Simulation summary

tetragonal Sn2BiNaO6 (P4mm) by DFT (r2SCAN) => D_calc 6.954 g/cm^3, mean NN distance 2.106 Å, a 5.754 Å, unit-cell parameter c 4.078 Å, average Sn-site bond length (6 nearest neighbors) 2.048 Å
MgMn6Sn6 (P6/mmm) by DFT-PBE => D_calc 7.676 g/cm^3, mean NN distance 2.754 Å, a 5.445 Å, unit-cell parameter c 8.983 Å, average Mg-site bond length (20 nearest neighbors) 3.347 Å; vs expt.: a = 5.517, c = 9.032 Å (powder, X-ray diffraction)
monoclinic Sn3Cd3Cu2O8 (C2) by DFT (r2SCAN) => D_calc 6.712 g/cm^3, mean NN distance 1.990 Å, a 7.903 Å, unit-cell parameter b 8.137 Å, unit-cell parameter c 7.300 Å, conventional unit-cell parameter β 91.41 deg
hexagonal Ga3Mn5 (P6_3/mcm) by DFT-PBE => D_calc 7.196 g/cm^3, mean NN distance 2.493 Å, a 7.183 Å, unit-cell parameter c 4.998 Å, average Ga-site bond length (11 nearest neighbors) 2.641 Å
rhombohedral ordered In0.75Al0.25P0.5As0.5 (R3m) by DFT-PBE => D_calc 4.580 g/cm^3, mean NN distance 2.546 Å, a 4.212 Å, unit-cell parameter c 41.29 Å, average In-site bond length (4 nearest neighbors) 2.599 Å
orthorhombic ordered LiGa0.5Al0.5Ge (Ima2) by DFT-PBE => D_calc 3.860 g/cm^3, mean NN distance 2.608 Å, a 8.538 Å, unit-cell parameter b 8.539 Å, unit-cell parameter c 12.08 Å
TiSi2O6 (C222), C222 order with 33% unlike pairs by DFT-PBE => D_calc 2.310 g/cm^3, mean NN distance 1.676 Å, a 5.303 Å, unit-cell parameter b 9.155 Å, unit-cell parameter c 11.85 Å
InAlSb2 (R3m) by DFT-PBE => D_calc 4.822 g/cm^3, mean NN distance 2.738 Å, a 4.542 Å, unit-cell parameter c 22.28 Å, average Al-site bond length (4 nearest neighbors) 2.734 Å
CsCl-type ZnTi by DFT-PBEsol => D_calc 6.330 g/cm^3, mean NN distance 2.682 Å, a 3.097 Å, average Ti-site bond length (8 nearest neighbors) 2.682 Å; vs expt.: a = 3.146 Å (B2 (CsCl type))
Y2In2AlN5 (R-3m) by DFT-PBEsol => D_calc 6.755 g/cm^3, mean NN distance 2.297 Å, a 3.302 Å, unit-cell parameter c 39.40 Å, average In-site bond length (6 nearest neighbors) 2.332 Å
TiW2ZrSi4 (Pmm2) by DFT (LDA) => D_calc 8.522 g/cm^3, mean NN distance 2.568 Å, a 2.967 Å, unit-cell parameter b 7.949 Å, unit-cell parameter c 5.114 Å, average Zr-site bond length (12 nearest neighbors) 2.841 Å
hexagonal AgIr (P-6m2) by DFT-PBE => D_calc 15.64 g/cm^3, mean NN distance 2.752 Å, a 2.752 Å, unit-cell parameter c 4.857 Å, average Ir-site bond length (12 nearest neighbors) 2.827 Å
In5BP6 (Cm) by DFT-PBEsol => D_calc 4.753 g/cm^3, mean NN distance 2.297 Å, a 6.888 Å, unit-cell parameter b 12.00 Å, unit-cell parameter c 6.893 Å, conventional unit-cell parameter β 109.1 deg
tetragonal PbCsIF2 (P4/mmm) by DFT (r2SCAN) => D_calc 5.150 g/cm^3, mean NN distance 2.863 Å, a 5.025 Å, unit-cell parameter c 6.448 Å, average F-site bond length (2 nearest neighbors) 2.513 Å
trigonal Pb3Si3C2 (P3m1) by DFT-PBEsol => D_calc 8.075 g/cm^3, mean NN distance 2.249 Å, a 3.170 Å, unit-cell parameter c 17.25 Å, average distance from the Pb site to the atoms in its nearest-neighbour shell 3.007 Å
B2 AuTi by DFT-PBE => D_calc 11.73 g/cm^3, mean NN distance 2.824 Å, a 3.261 Å, average Au-site bond length (8 nearest neighbors) 2.824 Å; vs expt.: a = 3.254 Å (diffraction)
cubic K2SnBr6 (Fm-3m) by DFT (r2SCAN) => D_calc 3.733 g/cm^3, mean NN distance 2.870 Å, a 10.64 Å, average Sn-site bond length (6 nearest neighbors) 2.616 Å; vs expt.: a = 10.5 Å (J1_1 (K2PtCl6 type), diffraction); K2SnBr6 (phase not stated): density = 3.783 g/cm³
trigonal MoTiC (P3m1) by DFT-PBE => D_calc 6.825 g/cm^3, mean NN distance 2.119 Å, a 3.014 Å, unit-cell parameter c 4.820 Å, average Ti-site bond length (3 nearest neighbors) 2.116 Å
rhombohedral ordered MgS0.5Se0.5 (R3m) by DFT-PBEsol => D_calc 2.729 g/cm^3, mean NN distance 2.478 Å, a 4.093 Å, unit-cell parameter c 20.09 Å, average Mg-site bond length (4 nearest neighbors) 2.509 Å
4H-SnSe2 (P63mc) by r2SCAN+D3(BJ) => D_calc 5.828 g/cm^3, mean NN distance 2.713 Å, a 3.826 Å, unit-cell parameter c 12.44 Å, average Se-site bond length (3 nearest neighbors) 2.713 Å; vs expt.: SnSe2 (trigonal, P-3m1): density = 6.01 g/cm³
alpha-PbO2-type SnO2 by DFT-PBE => D_calc 6.811 g/cm^3, mean NN distance 2.059 Å, a 4.778 Å, unit-cell parameter b 5.811 Å, unit-cell parameter c 5.293 Å; vs expt.: a = 4.714, b = 5.727, c = 5.214 Å (powder, X-ray diffraction, on the paper's own axes); SnO2 (cassiterite, P42/mnm): density = 7 g/cm³ (synthetic)
monoclinic ordered Ge1.5Si1.5P4 (Pm) by DFT-PBEsol => D_calc 3.101 g/cm^3, mean NN distance 2.268 Å, a 9.512 Å, unit-cell parameter b 3.626 Å, unit-cell parameter c 9.623 Å, conventional unit-cell parameter β 117.5 deg
tetragonal AlIn2NAs2 (I-4m2) by DFT-PBE => D_calc 5.167 g/cm^3, mean NN distance 2.370 Å, a 4.001 Å, unit-cell parameter c 16.88 Å, average N-site bond length (4 nearest neighbors) 2.285 Å
cubic AgNi3 (Fm-3m) by DFT-PBE => D_calc 9.321 g/cm^3, mean NN distance 2.542 Å, a 5.871 Å, average Ag-site bond length (8 nearest neighbors) 2.542 Å
GaAlSb2 (P-4m2) by DFT-PBEsol => D_calc 4.874 g/cm^3, mean NN distance 2.657 Å, a 4.347 Å, unit-cell parameter c 6.134 Å, average Sb-site bond length (4 nearest neighbors) 2.660 Å
MoSn2Te6 (C2/m) by rev-vdW-DF2 => D_calc 6.869 g/cm^3, mean NN distance 2.838 Å, a 22.89 Å, unit-cell parameter b 3.805 Å, unit-cell parameter c 6.126 Å, conventional unit-cell parameter β 95.21 deg
trigonal InAuSe2 (P3m1) by DFT-PBEsol => D_calc 7.071 g/cm^3, mean NN distance 2.579 Å, a 4.304 Å, average In-site bond length (4 nearest neighbors) 2.678 Å
SrPbTi2O6 (Imm2) by DFT-PBEsol => D_calc 6.693 g/cm^3, mean NN distance 2.023 Å, a 5.551 Å, unit-cell parameter b 7.785 Å, unit-cell parameter c 5.587 Å, average Pb-site bond length (12 nearest neighbors) 2.781 Å
rhombohedral Fe3TeO6 (R-3) by DFT-PBEsol (remark: not the ground state) => D_calc 5.810 g/cm^3, mean NN distance 1.979 Å, a 8.248 Å, unit-cell parameter c 11.38 Å, average Fe-site bond length (6 nearest neighbors) 2.167 Å
Pb2SnTiO6 (R3m) by DFT-PBE => D_calc 8.341 g/cm^3, mean NN distance 2.082 Å, a 5.736 Å, unit-cell parameter c 14.19 Å
tetragonal AlMnLu2O6 (P4/mmm) by DFT (LDA) => D_calc 9.173 g/cm^3, mean NN distance 1.957 Å, a 3.620 Å, unit-cell parameter c 7.292 Å, average Lu-site bond length (12 nearest neighbors) 2.566 Å
hexagonal AlYLa2O6 (P-6m2) by DFT (r2SCAN) => D_calc 5.362 g/cm^3, mean NN distance 2.111 Å, a 3.811 Å, unit-cell parameter c 12.06 Å, average Y-site bond length (5 nearest neighbors) 2.208 Å